With r²SCAN+rVV10, we obtain for a (102)-oriented chalcopyrite CuInTe2 surface a surface energy of 0.51 J/m².

With Boltzmann equation in r²SCAN, we obtain for ZrTe4 (P4/mcc, tetragonal) (remark: without scattering by electrons; metallic, and in good metals electrons carry most of the heat; the lattice part leaves out scattering by electrons, so may be too high) an electronic thermal conductivity by Wiedemann Franz at 300 K (r2SCAN) of 8.10 W/(m K), a ratio of the best direction's lattice thermal conductivity to the worst's at 300 K by the Boltzmann equation in r2SCAN of 1.62, a lattice thermal conductivity in its worst direction at 300 K by the Boltzmann equation in r2SCAN of 3.28 W/(m K) and a mean lattice thermal conductivity in r2SCAN at 300 K of 4 W/(m K).

With DFT (r2SCAN), we obtain for ordered Ga0.875Al0.125Sb (F-43m, cubic) a shear modulus of 34 GPa and a Young's modulus of 85 GPa.

With r²SCAN+U, we obtain for Ni2SiO4 spinel a free path beyond which half of the heat is carried at 300 K by the Boltzmann equation in r2SCAN+U of 124.0 nm and a share of the heat-carrying phonons' scattering that is by four-phonon collisions at 300 K by the Boltzmann equation in r2SCAN+U of 3.0 %.

Calculations on Sr3Co(CN)3 (P6_3/m, hexagonal) with DFT (r2SCAN) yield a bulk modulus of 66 GPa.

Calculations on SnNb2O6 (C2/c) with r²SCANh yield a calculated band gap of 2.53 eV. When SnNb2O6 (C2/c) is measured, the band gap is 2.4 eV.

Calculations on Hf5GaSn3 (P63/mcm) with DFT (PBEsol) yield a volume of 20.2 Å³ per atom.

With r²SCAN+rVV10, we obtain for a (0001)-oriented Hf2GaC surface (P6_3/mmc, hexagonal) a surface energy of 2.34 J/m².

Calculations on a (230)-oriented wurtzite-stannite Li2CdGeS4 surface with r²SCAN+rVV10 yield a surface energy of 0.44 J/m².

With r²SCAN, for the best-conducting or the mean polarisation, we obtain for CrIrO4 (Cmmm) (wavelength: 633, thickness: 10) (remark: above a zero of ε1 at 0.68 eV that is too damped to count) an energy of the lowest plasmon for the best-conducting or the mean polarisation of 11.70 eV.

With DFT (r2SCAN), we obtain for kesterite Cu2BeSnS4 a volume of 18.4 Å³ per atom.

With hybrid DFT (HSE06), we obtain for cubic Y2O3 a formation energy of -3.72 eV per atom. Measurements on it find a formation enthalpy of -1905.3 kJ/mol (298 K).

With DFT (r2SCAN), we obtain for Zr5Si3N (P63/mcm) a magnetic moment of 0.00 μB per atom.

With DFT (r2SCAN), we obtain for K2Ti4O9 (C2/m, monoclinic) a density of 3.44 g/cm³, an energy above competing phases of 0 meV/atom and a cohesive energy of 6.18 eV/atom.

Calculations on Zn3Ni3(AsO4)4 (P2_1/c, monoclinic) with r²SCAN+U yield a shear modulus of 38 GPa and a Young's modulus of 97 GPa.

With r²SCAN+rVV10, we obtain for SrPrCuSe3 (Pnma) a density of 5.71 g/cm³ and an energy above competing phases of -10 meV/atom.

Calculations on a (100)-oriented Sc6CP2 surface (P2_1/c, monoclinic) with DFT (r2SCAN) yield a work function of 2.82 eV.

With Boltzmann equation in r²SCAN, with Zr's mass set to 178.5, we obtain for Dy2ZrS5 (Pnma, orthorhombic) (temperature: 300, mass of: Zr, mass: 178.5) a share of the lattice thermal conductivity that is tunnelling between modes at 300 K by the Boltzmann equation in r2SCAN, with one element's mass changed of 8.57 %, a share of the heat-carrying phonons' scattering that is by four-phonon collisions at 300 K by the Boltzmann equation in r2SCAN, with one element's mass changed of 3.4 %, a free path beyond which half of the heat is carried at 300 K by the Boltzmann equation in r2SCAN, with one element's mass changed of 42.9 nm, a lattice thermal conductivity along a at 300 K by the Boltzmann equation in r2SCAN, with one element's mass changed of 2.53 W/(m K), a lattice thermal conductivity along b at 300 K by the Boltzmann equation in r2SCAN, with one element's mass changed of 3.39 W/(m K) and a lattice thermal conductivity along c at 300 K by the Boltzmann equation in r2SCAN, with one element's mass changed of 3.37 W/(m K).

Calculations on Sr2NiSi (R3m, rhombohedral) (wavelength: 555, thickness: 200) with PBEsol, from the optical spectrum yield a plasma energy of the free electrons of 2.86 eV.

With r²SCAN+rVV10, we obtain for Ag2CdSiSeS3 (Pmn21) a density of 4.86 g/cm³, an energy above competing phases of 16 meV/atom and a cohesive energy of 3.57 eV/atom.

Calculations on a (100)-oriented ordered Mg0.75Cd0.25Te surface (P-43m, cubic) with DFT (r2SCAN) yield a surface energy of 0.52 J/m².

With a symmetry test for piezoelectricity, we obtain for Ca3FeRhO6 (R-3c, rhombohedral) a largest coupling of a longitudinal thickness vibration of 0.0 %, a largest longitudinal piezoelectric strain coefficient of 0.0 pC/N, a size of the longitudinal piezoelectric coefficient d along c of 0.0 pC/N, a largest longitudinal piezoelectric stress coefficient of 0.00 C/m², a largest transverse coefficient e31,f of a clamped film of 0.00 C/m² and a largest longitudinal piezoelectric voltage coefficient of 0.0 mV m/N.

Calculations on ordered Ba0.8Sr0.2O (I4/m, tetragonal) with DFT (r2SCAN) yield a density of 5.82 g/cm³, an energy above competing phases of 15 meV/atom and a cohesive energy of 5.20 eV/atom.

Calculations on Mn3Co4Ge (R-3m, rhombohedral) with phonons alone in PBEsol, with the spins held in order, at 300 K yield a phonon-limited resistivity at 300 K of 35.50 μΩ cm and a phonon-limited mean free path of electrons at 300 K of 7.0 nm.

With DFT (r2SCAN), we obtain for TiNb2C2 (C2/c, monoclinic) a spread of the superconducting gap over the Fermi surface in r2SCAN, with any correction for spin-orbit coupling of 51 %, a London penetration depth without defects in r2SCAN, with any correction for spin-orbit coupling of 70 nm, a coherence length without defects in r2SCAN, with any correction for spin-orbit coupling of 46 nm, a product of λ and the phonons' mean square energy in r2SCAN, with any correction for spin-orbit coupling of 788 meV² and a logarithmic mean energy of the phonons that couple in r2SCAN, with any correction for spin-orbit coupling of 19.6 meV.

Calculations on Sr2Sc2Sn2O (I4/mmm, tetragonal) with hybrid DFT (HSE06) yield a highest vibration at Γ, without the longitudinal shift, in HSE06 of 341 cm⁻¹.

With DFT (r2SCAN), we obtain for CaGa2Te4 (I422, tetragonal) (temperature: 300) a lattice thermal conductivity along c at 300 K by the Boltzmann equation in r2SCAN of 1.94 W/(m K).

With DFT (r2SCAN), we obtain for Li2ZnNb4O12 (P1, triclinic) a static dielectric constant of 38.5.

Calculations on Cu4Mo5O17 (P-1) with r²SCAN+U yield a volume of 12.2 Å³ per atom. Experimentally, Cu4Mo5O17 (P-1) has a volume of 12.15 Å³/atom (diffraction).

Calculations on a (103)-oriented Hg2SnSiAs4 surface (I-4, tetragonal) with r²SCAN+rVV10 yield a surface energy of 0.66 J/m².

Calculations on 4H-ZnS (P63mc) with DFT (r2SCAN) yield a lattice thermal conductivity in its best direction at 300 K by the Boltzmann equation in r2SCAN of 31.35 W/(m K).

Calculations on Mn5Ga (Cmmm, orthorhombic) with DFT (r2SCAN) yield a shear modulus of 42 GPa and a Young's modulus of 108 GPa.